{"compound": "(1 1 0) hollandite-type MnO2 surface", "system": "6.9-Å-thick slab", "method": "DFT-r2SCAN", "remark": "not the ground state", "surface energy γ [J m⁻²]": 0.92}
{"compound": "(1 1 0) cubic InNi2U surface", "space_group": "Fm-3m, No. 225", "system": "4.5-Å-thick slab", "method": "DFT-r2SCAN", "net magnetization [μ_B/atom]": 0.74}
{"compound": "monoclinic Li3O4Ta", "space_group": "P2/c, No. 13", "system": "neutral Li vacancy defect (Vac_Li) (site 4 of 6), cell size N_atoms = 48", "method": "DFT-HSE06", "computed maximum bandgap in the neighbourhood of the Fermi energy [eV]": 4.564, "computed highest occupied to lowest unoccupied eigenvalue gap [eV]": 1.341, "net spin magnetization integrated over the cell [μB]": 1, "largest local spin magnetic moment μ_spin [μB]": 0.393, "lab value": "undoped Li3O4Ta (alloy, Fm-3m): band gap = 4.65 eV"}
{"compound": "Y3MnAl3Ge2", "space_group": "P-62m", "system": "neutral Y vacancy, 27-atom cell, from the pure elements", "method": "SOGGA", "remark": "not the ground state; doubtful: it includes the strain energy of another functional's geometry", "defect formation energy [eV]": 3.72}
{"compound": "monoclinic CdNa2SSe3Si", "space_group": "Cm, No. 8", "method": "DFT-HSE06", "computed band-gap energy [eV]": 2.85}
{"compound": "(1 0 0) tetragonal ordered Sr0.5Ca0.5Si2 surface", "space_group": "I-4m2, No. 119", "system": "4.3-Å-thick slab", "method": "DFT-PBEsol", "density of states within about 0.2 eV of the Fermi energy [states/eV per atom]": 0.624}
{"compound": "Ca3MgNb2N6", "space_group": "P1", "method": "DFT-HSE06", "remark": "doubtful: it includes the strain energy of another functional's geometry", "mixing energy relative to Ca2NbN3 and Mg2NbN3 in the C2/c structure [meV/atom]": 25.95}
{"compound": "(0 1 0) monoclinic Ag2AuF6Ga surface", "space_group": "C2/m, No. 12", "system": "8.5-Å-thick slab", "method": "DFT-HSE06", "computed minimum vertical band gap [eV]": 3.303}
{"compound": "monoclinic SiY2Zn5", "space_group": "P2_1/m, No. 11", "system": "neutral Zn vacancy defect (Vac_Zn) (5-fold site), 32-atom supercell, referenced to the pure elements", "method": "DFT-r2SCAN", "defect formation energy [eV]": 1.48}
{"compound": "(1 1 0) tetragonal InTa3 surface", "space_group": "P4/mmm, No. 123", "system": "9.6-Å-thick slab", "method": "BLYP", "density of states within about 0.2 eV of the Fermi energy [states/eV per atom]": 0.866}
{"compound": "tetragonal Ni2Se4Zn", "space_group": "I4_1/amd, No. 141", "system": "neutral Zn vacancy defect (Vac_Zn), 28-atom supercell, referenced to the pure elements", "method": "DFT (LDA)", "remark": "doubtful: it includes the strain energy of another functional's geometry", "defect formation energy [eV]": 1.30}
{"compound": "(0001) hexagonal InPt3 surface", "space_group": "P6_3/mmc, No. 194", "system": "9.2-Å-thick slab", "method": "DFT-r2SCAN", "surface energy γ [J m⁻²]": 1.45}
{"compound": "orthorhombic SSn", "space_group": "Cmc2_1, No. 36", "system": "2D sheet, 2 monolayers", "method": "OFR2", "IP [eV]": 4.69, "lab value": "SSn (Pnma): ionisation energy = 4.71 eV (single crystal, 300 K, XPS)"}
{"compound": "(11-20) rhombohedral CHf2 surface", "space_group": "R-3m, No. 166", "system": "8.1-Å-thick slab", "method": "mBEEF", "remark": "doubtful: the average over energy may be far from the value at the Fermi level itself, and can even change the other way", "density of states within about 0.2 eV of the Fermi energy [states/eV per atom]": 0.673}
{"compound": "(10-11) hexagonal BaMg3 surface", "space_group": "P6_3/mmc, No. 194", "system": "8.2-Å-thick slab", "method": "DFT-r2SCAN", "computed band-gap energy [eV]": 0.00}
{"compound": "(0 0 1) orthorhombic CuSn2 surface", "space_group": "Pnma, No. 62", "system": "11.7-Å-thick slab", "method": "SG4", "remark": "doubtful: it includes the strain energy of another functional's geometry", "surface energy γ [J m⁻²]": 0.61}
{"compound": "tetragonal Ir4SiZn3", "space_group": "I4/mmm, No. 139", "system": "Cu incorporated on the Zn sublattice (Cu_Zn) (14-fold site), substitution level 1/12", "method": "SOGGA", "density of states within about 0.4 eV of the Fermi energy [states/eV per atom]": 0.404}
{"compound": "(10-10) trigonal Au3Ni2PdSn6 surface", "space_group": "P-3m1, No. 164", "system": "7.1-Å-thick slab", "method": "DFT-PBEsol", "workfunction [eV]": 4.26}
{"compound": "HfRh6Sb", "space_group": "P4/mmm", "system": "Ag substituting for Rh (site 2 of 2), 1 in 24", "method": "BEEF-vdW", "density of states within about 0.4 eV of the Fermi energy [states/eV per atom]": 0.769}
{"compound": "NbMoCo4", "space_group": "P-3m1", "method": "DFT-PBEsol", "remark": "doubtful", "largest local spin magnetic moment μ_spin [μB]": 0.203}
{"compound": "Mg2IrSi2", "space_group": "P4/mbm", "system": "(100) surface, 12.4 Å film", "method": "r2SCAN+SOC", "computed band-gap energy [eV]": 0.00}
{"compound": "monoclinic SSeSn", "space_group": "C2/c, No. 15", "system": "2D sheet, thickness 1 layer", "method": "HSE06+D3", "computed minimum vertical band gap [eV]": 2.088}
{"compound": "(1 0 1) tetragonal Co2MgZr3 surface", "space_group": "P4/mmm, No. 123", "system": "11.8-Å-thick slab", "method": "DFT-HSE06", "remark": "doubtful", "workfunction [eV]": 3.86}
{"compound": "(1 0 0) tetragonal Se2TeZn3 surface", "space_group": "I-4m2, No. 119", "system": "4.1-Å-thick slab", "method": "DFT (LDA)", "remark": "doubtful: it includes the strain energy of another functional's geometry", "surface energy γ [J m⁻²]": 0.39}
{"compound": "tetragonal Ge5Si5Sn2", "space_group": "P-4m2, No. 115", "system": "Sb incorporated on the Sn sublattice (Sb_Sn), substitution level 1/4", "method": "DFT-HSE06", "remark": "doubtful: it includes the strain energy of another functional's geometry", "substitution energy E_sub [eV]": 0.86}
{"compound": "Bi3SbS6", "system": "(110) film, about 8 Å thick (on the ordered crystal's own axes), with Te for the outermost S", "method": "mTASK", "electron affinity χ [eV]": 4.12}
{"compound": "Pt2Sc3", "system": "thin film exposing the (10-10) face, ca. 12 Å thick", "method": "DFT-r2SCAN", "workfunction [eV]": 3.80}
{"compound": "orthorhombic O7Sn2Sr3", "space_group": "Cmcm, No. 63", "system": "Ag incorporated on the Sr sublattice (Ag_Sr) (8-fold site), substitution level 1/6", "method": "DFT-PBEsol", "substitution energy E_sub [eV]": 7.19}
{"compound": "(0 1 0) orthorhombic Co4NiPt3 surface", "space_group": "Immm, No. 71", "system": "5.6-Å-thick slab", "method": "MACE-MPA-0 (machine-learned potential)", "surface energy γ [J m⁻²]": 2.15}
{"compound": "Sn5Ge7", "space_group": "P2", "system": "neutral Ge vacancy (site 4 of 4), 24-atom cell", "method": "r2SCAN+D3(BJ)", "density of states within about 0.4 eV of the Fermi energy [states/eV per atom]": 0.239}
{"compound": "Ti2NbCN2", "space_group": "I4mm", "method": "HSE12+SOC", "density of states within about 0.2 eV of the Fermi energy [states/eV per atom]": 0.256}
{"compound": "tetragonal CuFe2Hf3", "space_group": "P4/mmm, No. 123", "method": "DFT-PBEsol", "cell volume per atom [Å^3/atom]": 15.4}